Computed values

crystal & space group & method & volume per atom [Å3/atom] & experiment \\
\hline
Sr4SnAt4 & C2/m & r2SCAN+rVV10 & 44 & - \\
Ca2MgPd3Ga4 & P-4m2 & r2SCAN meta-GGA & 19 & - \\
orthorhombic Ca3Zn4 & Cmcm & r2SCAN meta-GGA & 24 & - \\
hexagonal B2U & P6/mmm & r2SCAN meta-GGA & 11 & volume = 11.28 Å³/atom (diffraction) \\